First-principles data

Task: estimate the SCAN result for K1 Te2 Y1 (P-3m1).
Answer: theoretical smallest direct gap 2.188 eV

Q: What does DD-RSH-CAM give for RbCuSe (I4/mmm)?
A: The theoretical smallest direct gap is 3.771 eV.

Q: What does HSE06 give for Sr2GeO4 (P21/m)?
A: The theoretical smallest direct gap is 5.378 eV.

Q: What does evGW0@r2SCAN give for Al2Se5 (I4/m) (-2% uniaxial strain along [100])?
A: The theoretical smallest direct gap is 2.892 eV.

Experiment gives SnS (Pnma) a smallest direct gap of 1.3 eV (orthorhombic, bulk).
Task: estimate the AM05 result for α-tin(II) sulfide (Pnma).
Answer: theoretical smallest direct gap 0.799 eV

Q: What does GW (G₀W₀@PBEsol) give for laughing gas (Pnma)?
A: The theoretical smallest direct gap is 10.77 eV.

Q: What does LDA give for C6 Pb1 Si5 (C222)?
A: The theoretical smallest direct gap is 1.704 eV.

Task: estimate the HSE06 result for Mg4 S1 Se4 Zn1 (R3m).
Answer: theoretical smallest direct gap 3.055 eV

Q: What does OFR2 give for Cd1 Pb2 S4 Sn1 (R3m)?
A: The theoretical smallest direct gap is 0.477 eV.

Task: estimate the M11 result for half-Heusler niobium iron antimonide (-2% biaxial strain in the (001) plane).
Answer: theoretical smallest direct gap 6.983 eV

Experimentally, unstrained SiC (cubic, F-43m) has a smallest direct gap of 6.0 eV (300 K).
Q: What does mTASK give for 4H-SiC (P63mc) (-1.5% biaxial strain in the (11-20) plane, other dimensions held)?
A: The theoretical smallest direct gap is 4.260 eV.

Q: What does HSE06 give for Bi1 O1 Se1 (I4/mmm)?
A: The theoretical smallest direct gap is 1.304 eV.

Task: estimate the B1WC result for Sn2Ge3S2Se3 (R3m) (at 2 GPa) (remark: doubtful).
Answer: theoretical smallest direct gap 0.564 eV

Task: estimate the HSE06 result for As1 Ca2 Cu2 Sb1 (P-6m2) (-1.2% biaxial strain in the (10-10) plane) (remark: doubtful).
Answer: theoretical smallest direct gap 0.557 eV

Q: What does WC give for HgCd2STe2 (C2)?
A: The theoretical smallest direct gap is 0.597 eV.

When ZnTe (cubic, F-43m) at ambient pressure is measured, the band gap is 2.26 eV (300 K).
Task: estimate the GW (G₀W₀@r2SCAN) result for zinc telluride (P6₃mc) (at 1 GPa).
Answer: theoretical smallest direct gap 2.529 eV

Task: estimate the RS-DDH result for rubidium carbodiimide (C2/m).
Answer: theoretical smallest direct gap 5.542 eV

When Cd0.75Hg0.25Te (alloy, F-43m) is measured, the optical gap is 1.15 eV (film, electrodeposited as x = 0.72, annealed at 300 C with Hg loss, optical absorption).
Task: estimate the HSE06 result for HgCd3Te4 (Amm2).
Answer: theoretical smallest direct gap 0.996 eV

When unstrained Ba2 O5 W1 (Pnma) is measured, the band gap is 3.9 eV (powder, UV-vis diffuse reflectance).
Q: What does r2SCAN-L give for Ba2 O5 W1 (Pnma) (+3% uniaxial strain along [001], other dimensions held)?
A: The theoretical smallest direct gap is 3.029 eV.

Experimentally, Bi1 In1 S3 (Pnma) has a band gap of 1.3 eV (film, 500 nm, optical absorption).
Task: estimate the PBEsol result for Bi1 In1 S3 (P2₁/m) (+1.6% biaxial strain in the (010) plane).
Answer: theoretical smallest direct gap 1.595 eV

Task: estimate the HSE06 result for Bi1 F6 Hg1 Li1 (P3).
Answer: theoretical smallest direct gap 5.497 eV

Task: estimate the GW (G₀W₀@r2SCAN) result for Na2HgSe2 (I4/mmm) (+1.6% biaxial strain in the (001) plane).
Answer: theoretical smallest direct gap 3.234 eV

Q: What does HSE12 give for Hf1 S1 Se3 Ti1 (P3m1) (at 0.5 GPa) (remark: doubtful)?
A: The theoretical smallest direct gap is 1.000 eV.

In experiments on Ru2Ge3 (P-4c2), the band gap is 0.34 eV (tetragonal high-temperature phase, high-temperature phase, gap derived from resistivity, resistivity vs temperature).
Task: estimate the TASK result for tetragonal Ru₂Ge₃.
Answer: theoretical smallest direct gap 0.412 eV